Within HSE06, BaCd₂Ge₂ [I4/mmm] is found to have a density of states within about 0.2 eV of the Fermi level of 0.198 states/eV per atom.

K₂Ti₂F₄Br₃Cl [I4mm] was studied in PBEsol, where its density of states within about 0.4 eV of the Fermi level equals 0.405 states/eV per atom, its spin polarisation near the Fermi level equals 96.23 %, its shear modulus (Hill average) equals 24.55 GPa, its Young's modulus (Hill average) equals 62.98 GPa, its highest zone-centre vibration of the computed cell equals 473.8 cm⁻¹ and its largest spin moment on one atom equals 0.761 μB.

Within r²SCAN, Zr₂Sn [P4/nmm] is found to have a density of states within about 0.4 eV of the Fermi level of 0.774 states/eV per atom and a highest zone-centre vibration of the computed cell of 241.5 cm⁻¹.

Hf₂CdC [R3̄m] was studied in HSE06, where its bulk modulus equals 124 GPa.

As measured, BaTiO3 (R3m) has a volume of 12.83 Å³/atom (diffraction). Within B1WC, barium metatitanate [R3̄] is found to have a volume of 13.9 Å³ per atom.

Within TASK, ordered Si₀.₅Ge₀.₅ [Pmma] is found to have a computed smallest direct gap of 1.085 eV.

Within HSE12s, Cs₂RuBr₂Cl₄ [I4/mmm] is found to have a largest spin moment on one atom of 1.754 μB.

Within HSE06, LuMo5 [P4/mmm] (remark: without LO-TO splitting) is found to have a top optical phonon of 278 cm⁻¹.

Within PBEsol, Ti2Ru3Al [P4/mmm] (+1.2% biaxial strain in the (001) plane) (remark: without LO-TO splitting) is found to have a top optical phonon of 372 cm⁻¹.

ordered PbGe₀.₅Sn₀.₅ [Pmm2] (at 4.5 GPa) was studied in HSEsol, where its density of states within about 0.2 eV of the Fermi level equals 0.126 states/eV per atom.

When unstrained MgSe (phase not stated) is measured, the refractive index is 2.48 (at 589 nm). When unstrained MgSe (rock-salt, Fm-3m) is measured, the electronic permittivity is 5.95. B4 magnesium selenide ((0001) in-plane biaxial strain of +1%) was studied in r²SCAN+D3(BJ)-ATM, where its lowest optical phonon at the zone centre (negative if imaginary) equals 61.30 cm⁻¹, its mean electronic relative permittivity equals 4.240, its long-wavelength refractive index (mean over directions) equals 2.059 and its birefringence (extraordinary less ordinary index) equals 0.025.

Within r²SCAN, In₃PAsSb [Cm] (remark: doubtful: the gap is so narrow that the bands may be crossed or inverted) is found to have a computed smallest direct gap of 0.108 eV.